Simulation summary

Within r2SCAN+U, orthorhombic In₂VO₅ in Pna2₁, orthorhombic is found to have a volume per atom of 12 Å3/atom. When In2VO5 (Pnma) is measured, the volume is 11.62 Å³/atom (diffraction).
Within DFT-HSE06, tetragonal Bi₂Mn₂O₃Se₂ in I4/mmm, tetragonal is found to have a theoretical band gap of 0.7 eV.
tetragonal Fe₅Si₂B in I4/mcm, tetragonal was studied in DFT-r2SCAN, where its E_form equals -0.2 eV atom⁻¹.
Within DFT-r2SCAN, B2 CoGa is found to have a shear modulus G of 93 GPa and a Young's modulus of 239 GPa.
Within DFT-r2SCAN, a pyroxene-type BiGaO₃(001) slab is found to have a surface energy σ of 0.7 J/m².
BiInNbTe5 in P3 was studied in r2SCAN+rVV10 (remark: the magnetic order is undecided), where its net magnetic moment μ equals 0.0 μB per atom.
rhombohedral Fe₆PdCuAl₈ in R3m, rhombohedral was studied in DFT-r2SCAN (remark: the magnetic order is undecided), where its net magnetic moment μ equals 0.0 μB per atom.
tetragonal Ta₅Mo₂C₅ in I4/mmm, tetragonal was studied in DFT-r2SCAN, where its shear modulus G equals 184.3 GPa and its Young's modulus equals 462 GPa.